DFT results

Calculations on InGaO3 (space group C2/m, No. 12) with PBEsol yield a volume of 11.5 Å^3/atom. Experiment gives InGaO3 (P63/mmc) a volume of 11.42 Å³/atom (diffraction).
With PET-OMAD-S (machine-learned potential), we obtain for tetragonal GeO2 (-3% uniaxial strain along [001]) a volume of 9.3 Å^3/atom. When unstrained GeO2 (P42/mnm) is measured, the volume is 9.21 Å³/atom (diffraction).
With PBEsol, we obtain for ZnSiO3 (space group Ibam, No. 72) a volume of 14.1 Å^3/atom. As measured, ZnSiO3 (C2/c) has a volume of 11.05 Å³/atom (diffraction).
With r2SCAN, we obtain for Ge3Si (space group R-3m, No. 166) a volume of 22.1 Å^3/atom.
With SevenNet-l3i5 (machine-learned potential), we obtain for AgNO3 (space group R-3c, No. 167) a volume of 14.0 Å^3/atom. In experiments on AgNO3 (Pbca), the volume is 12.97 Å³/atom (diffraction).
Calculations on NiCoIrAl3 (space group P4mm) with PBEsol yield a volume of 12.2 Å^3/atom.
With LDA, we obtain for InBPSb (space group Pmm2) a volume of 20.7 Å^3/atom.
With PBE, we obtain for Si4Ge3 (space group C2/m, No. 12) a volume of 19.9 Å^3/atom.
Calculations on Si3C5 (space group P-43m, No. 215) with PBE yield a volume of 9.3 Å^3/atom.
Calculations on Hf4C3N (space group R-3m, No. 166) (-2.4% biaxial strain in the (11-20) plane) with PET-OMat-S (machine-learned potential) yield a volume of 11.9 Å^3/atom.
With MACE-MPA-0 (machine-learned potential), we obtain for Ni6FeOs (space group C2/m, No. 12) (-1.5% biaxial strain in the (001) plane) a volume of 11.4 Å^3/atom.
Calculations on GeSiO3 (space group Amm2) with PET-OMat-S (machine-learned potential) yield a volume of 12.0 Å^3/atom.
Calculations on SnZn4Se4Te (space group R3m, No. 160) with rev-vdW-DF2 yield a volume of 25.9 Å^3/atom.
Calculations on Nb2PbBaO6 (space group P4/mmm, No. 123) (at 10 GPa) with CHGNet 0.3.0 (machine-learned potential) yield a volume of 13.3 Å^3/atom.
With PBE, we obtain for AlInAsSb (space group R3m, No. 160) a volume of 29.8 Å^3/atom.
With PET-MAD-S 1.6 (machine-learned potential), we obtain for Co3Ru3WTa (space group P4mm, No. 99) (+0.75% biaxial strain in the (001) plane) a volume of 13.1 Å^3/atom.